Simulation summary

When 4Ha-NbSe2 is calculated with SCAN+rVV10 (remark: doubtful: it includes the strain energy of another functional's geometry), the heat of formation is -0.93 eV atom⁻¹.
We ran LDA on COS in R3m, no. 160 (at 4 GPa) and found that its cell volume per atom is 14.7 Å^3/atom.
When KLaZrSnO6 in I-4, no. 82 (-2% biaxial strain in the (110) plane) is calculated with r2SCAN (remark: doubtful), the directional harmonic mean hole mass ⟨1/mh*⟩⁻¹ is 1.681 m0.
We ran r2SCAN on MnPd3Ag4 in Immm (spins alternating (110) planes) and found that its calculated band gap is 0.00 eV.
We ran r2SCAN on WTi2Mo2C5 in R3m, no. 160 and found that its calculated band gap is 0.00 eV.
When HfTi2PdNi3P4 in Pm, no. 6 (+1% biaxial strain in the (001) plane) is calculated with r2SCAN, the largest Pd–ligand distance in the first coordination shell is 3.034 Å and the out-of-plane strain normal to (001) is -0.739 %.
We ran HSE06 on Mg6SeS2Te3 in P31m, no. 157 (+0.5% biaxial strain in the (0001) plane) and found that its out-of-plane strain normal to (0001) is -0.436 %.
We ran PBEsol on K3CuS2 in I41/amd (remark: doubtful) and found that its directional harmonic mean hole mass ⟨1/mh*⟩⁻¹ is 2.478 m0.
We ran PBEsol on CrMo2C2 in R-3m, no. 166 and found that its vt (polycrystal) is 3.628 km/s and its θD^el is 550.1 K.
When EuPd2Si2 in P4/nmm, no. 129 is calculated with PBEsol, the net spin moment is 1.36 μ_B/atom.
We ran HSE06+D3(BJ) on C14N2H6SeS in P1, no. 1 (at 1.5 GPa) and found that its calculated band gap is 2.08 eV.
When TiSi2O6 in C2, no. 5 (+3.6% uniaxial strain along [010]) is calculated with r2SCAN, the directional harmonic mean hole mass ⟨1/mh*⟩⁻¹ is 2.789 m0.
Measurements on MnGa2Se4 (defect chalcopyrite, I-4) find a = 5.677, c = 10.761 Å. We ran PBEsol on defect chalcopyrite MnGa2Se4 (spins parallel) and found that its lattice parameter along the a axis is 5.592 Å, its unit-cell parameter c is 10.81 Å, its crystal density is 5.013 g/cc and its nearest-neighbor distance averaged over all atoms is 2.433 Å.
When Pb4STe3 in P4/mmm (+1% uniaxial strain along [001]) is calculated with PBEsol, the energy relative to the unstrained structure is 1.204 meV per atom and the stress along the uniaxial loading direction (positive for tension) is 1.217 GPa.
We ran PBEsol on W2Pd2AgAu in Imma, no. 74 (at 8 GPa) and found that its cell volume per atom is 15.0 Å^3/atom.
We ran SevenNet-l3i5 (machine-learned potential) on Ca2OSe in P4/nmm, no. 129 and found that its heat of formation is -2.42 eV atom⁻¹.
We ran rMS-RPBEl on HfVPt2S8 in P2/m, no. 10 and found that its D(E) averaged from about 0.4 eV below to about 0.4 eV above EF is 0.340 states/eV per atom, its spin polarization near the Fermi level is 39.47 % and its maximum local spin moment is 1.230 μ_B.
We ran SCAN on MoCl3 in Pm-3m, no. 221 (at 1 GPa) and found that its reflectance at 589 nm is 27.72 %, its index of refraction at 589 nm is 0.361, its optical extinction coefficient at a wavelength of 589 nm is 0.383 and its index of refraction at 193 nm is 2.121.
In the lab, unstrained Pd3Sn (Pm-3m) shows a volume of 15.71 Å³/atom (diffraction). We ran LAK on L12 Pd3Sn in Pm-3m, no. 221 (-1% biaxial strain in the (001) plane) and found that its cell volume per atom is 17.2 Å^3/atom.
When ScInGaAlSe6 in R3, no. 146 is calculated with PBEsol, the lowest ω_opt(Γ) (< 0 if imaginary) is 37.58 cm^-1.
When Zr3NbIn2C2 in P3m1, no. 156 is calculated with SevenNet-l3i5 (machine-learned potential), the elastic stiffness c44 is 49.19 GPa, the polycrystalline Poisson's ratio ν (Hill average) is 0.302, the speed of sound (longitudinal, polycrystalline) is 5.136 km/s, the vt (polycrystal) is 2.733 km/s and the θD^el is 347.1 K.
We ran PBEsol on ZnSiP2 in Pna21, no. 33 (-1.5% uniaxial strain along [100]) and found that its median ħω of optical transitions is 4.288 eV, its energy relative to the unstrained structure is 1.997 meV per atom and its stress along the uniaxial loading direction (positive for tension) is -2.205 GPa.
When Nb3CAs in Cmcm (on the lattice of V3CAs) is calculated with r²SCAN+SOC, the D(E) averaged from about 0.2 eV below to about 0.2 eV above EF is 0.413 states/eV per atom.
When CrBiO3 (C2/c) is measured, the volume is 11.78 Å³/atom (7 K, diffraction). We ran PBEsol on CrBiO3 in Pm-3m, no. 221 (remark: not the ground state) and found that its cell volume per atom is 11.3 Å^3/atom.